When LuNiGa (Pnma) is calculated with r2SCAN, the volume is 17 Å³ per atom.
When Sr3ZnV12O32 (strontium zinc vanadium oxide) (Cm) is calculated with r²SCAN+U, the volume is 14 Å³ per atom.
When Mg3ZnSe4 (I-42m) is calculated with r²SCAN+rVV10, the volume is 25 Å³ per atom.
When GaSiO3 (P-31m) is calculated with r2SCAN, the volume is 11 Å³ per atom.
When Mg16HfSn15O48 (magnesium hafnium tin oxide) (R3) is calculated with r²SCANh, the volume is 11 Å³ per atom.
When scheelite-type NaTcO4 is calculated with r2SCAN, the volume is 14 Å³ per atom.
When Sc3ZnGa2 (Cmcm) is calculated with r2SCAN, the volume is 19 Å³ per atom.
We ran r²SCAN0 on Sr23ScHf4O32 (strontium scandium hafnium oxide) (Cmmm) and found that its volume is 17 Å³ per atom.
We ran r²SCAN+U on Ca4Ti3O10 (calcium titanium oxide) (Pbca) and found that its volume is 12 Å³ per atom.
We ran vdW-DF-cx on tetradymite-type Bi2Te2Se (R-3m) and found that its volume is 32 Å³ per atom.
We ran r2SCAN on body-centered cubic K and found that its volume is 76 Å³ per atom. Experiment gives it a volume of 75.62 Å³/atom (diffraction).
We ran r²SCAN0 on Ca7Ag(O2)8 (P1) and found that its volume is 12 Å³ per atom.
We ran r²SCAN+U on Cu3ZnV4O14 (P1) and found that its volume is 13 Å³ per atom.
When the Y-Sn compound Y5Sn4 (Cmce) is calculated with r2SCAN, the volume is 29 Å³ per atom.
We ran r²SCAN+rVV10 on In2S5 (indium sulfide) (C2/m) and found that its volume is 23 Å³ per atom.
When kieserite-type NiSeO4·H2O is calculated with r²SCAN+U, the volume is 10 Å³ per atom.